Calculated properties

Calculations on rhombohedral RuCo2Ni2Si10 in R3m, rhombohedral with r²SCAN yield a cell volume per atom of 13.1 A^3/atom.
Calculations on trigonal PdNi4Cu4In3 in P3m1, trigonal (under 9 GPa) with PET-OMat-S (machine-learned potential) yield a cell volume per atom of 13.2 A^3/atom.
Experiment gives C14H8N2 (P21) at ambient pressure a volume of 10.79 Å³/atom (173 K, diffraction). With rVV10, we obtain for monoclinic C14H8N2 in P21, monoclinic (under 1.5 GPa) (remark: doubtful: this method may have relaxed the cell to another structure than the given one) a cell volume per atom of 9.3 A^3/atom.
Calculations on orthorhombic TaRh5 in Cmmm, orthorhombic ((010)-plane biaxial strain: -0.5%) with HSE06 yield a cell volume per atom of 14.0 A^3/atom.
With PET-OMat-S (machine-learned potential), we obtain for LaPdCuGa in R3m a cell volume per atom of 20.6 A^3/atom.
Calculations on orthorhombic Ni2S2ClI in Pmm2, orthorhombic with r2SCAN+rVV10 yield a cell volume per atom of 20.2 A^3/atom.
Calculations on tetragonal FeCo2Ga3 in P4/mmm, tetragonal with PBEsol yield a cell volume per atom of 11.5 A^3/atom.
With PBEsol, we obtain for orthorhombic WIr2Co in Amm2, orthorhombic a cell volume per atom of 13.4 A^3/atom.